Computed values

Sb4Se3Te3 in Pm, No. 6, two-dimensional crystal, 2 monolayers by MACE-MPA-0+D3(BJ) (machine-learned potential) => cleavage energy 0.48 J/m²
zirconium nitride in P6_3/mmc, No. 194, (10-10) slab, 11.0-Å-thick slab by PBE+rVV10L => computed band gap 0.00 eV [lab value: bulk ZrN (Fm-3m): band gap = 0 eV (a metal, no gap)]
TiZrC2 in Pmmn, No. 59, (0 1 0) slab, 4.5-Å-thick slab by r²SCAN => computed band gap 0.00 eV
Ga2La in P6/mmm, No. 191 by PET-OMAD-S (machine-learned potential) => volume 23.0 Å³ per atom [lab value: volume = 23.71 Å³/atom (diffraction)]
InGaTe5 in I-4 by GGA-PBEsol => lattice constant a 7.925 Å, lattice constant c 7.065 Å, density 6.157 g/cm³, mean distance to the nearest neighbour 2.736 Å, shortest distance between two atoms 2.665 Å
Sn3Ge6Se2S4Te3 in Cm, No. 8 by PET-OMAD-S (machine-learned potential) => bulk modulus 39 GPa
CoSbS in P213, (001) surface, 8.8 Å film by LAK => electron affinity 4.44 eV
GeSi4C4Sn in Cm, No. 8, neutral vacancy on the silicon sublattice (V_Si) (site 3 of 4), 30-atom cell, chemical potentials of the pure elements by PBE+D3(BJ) (remark: doubtful: it includes the strain energy of another functional's geometry) => formation energy -1.54 eV
zinc-blende AlP in F-43m, (110) surface, 5.8 Å film by LDA (remark: doubtful: it includes the strain energy of another functional's geometry) => surface energy 1.18 J/m²
Ge2STe in Cm, No. 8, (0 1 0) slab, 8.1-Å-thick slab by WC (remark: doubtful: it includes the strain energy of another functional's geometry) => surface energy 0.36 J/m²
GaIn2PAs2 in Imm2, No. 44, titanium substituting for indium (Ti_In) (next to 4 As), 1-in-10 replacement by GGA-PBE => substitution energy 0.04 eV
AlCuNi in F-43m, No. 216, (1 1 0) slab, 5.9-Å-thick slab by LDA (remark: doubtful: it includes the strain energy of another functional's geometry) => surface energy 1.55 J/m²
Mn2P2As3Br3 in P31m, No. 157 by rev-vdW-DF2 => net magnetic moment 0.87 μB per atom
Sn3GeSi8 in C2, No. 5 by GLLB-SC => hole mass (harmonic mean over directions) 0.169 m_e
MnCl2 in Ccce by r2SCAN+rVV10 => computed widest gap near the Fermi level 3.773 eV, computed gap between filled and empty levels 3.773 eV
SnTaSe4 in P2/m, No. 10, two-dimensional crystal, 2 monolayers by PBE+D3(BJ) => work function 5.29 eV
double perovskite Cs2AgSbCl6 in Fm-3m by GGA-PBEsol (remark: doubtful: it includes the strain energy of another functional's geometry) => formation energy -1.35 eV per atom
diamond-cubic Ge in Fd-3m, (111) surface, 19.5 Å film, hydrogen-capped by LDA => electron affinity 4.19 eV
C in Fd-3m, (111) surface, 12.3 Å film, hydrogen-capped by rSCAN => electron affinity 0.57 eV
iron(II) sulfide in P4/nmm, No. 129, two-dimensional crystal, 3 monolayers by GGA-PBE (remark: doubtful) => density of states within about 0.2 eV of the Fermi level 0.525 states/eV per atom
mercury sulfide, (110) thin film, ~12 Å thick, outermost S replaced by Se by GGA-PBEsol => mean distance to the nearest neighbour 2.509 Å, height between the outermost atoms 11.07 Å, distance from a replaced site to the nearest atom of the rest of the film 2.590 Å
Al4PAs2Sb in R3m by GGA-PBEsol => formation energy -0.34 eV per atom
TaTi5C4Si2 in P3m1, Ga substituting for Si (12-fold site), 25% Ga by RPBE => density of states within about 0.4 eV of the Fermi level 0.313 states/eV per atom
osbornite (titanium nitride), neutral vacancy on the nitrogen sublattice (V_N), titanium-rich, 32 atoms/cell by SevenNet-0 (machine-learned potential) => formation energy -0.90 eV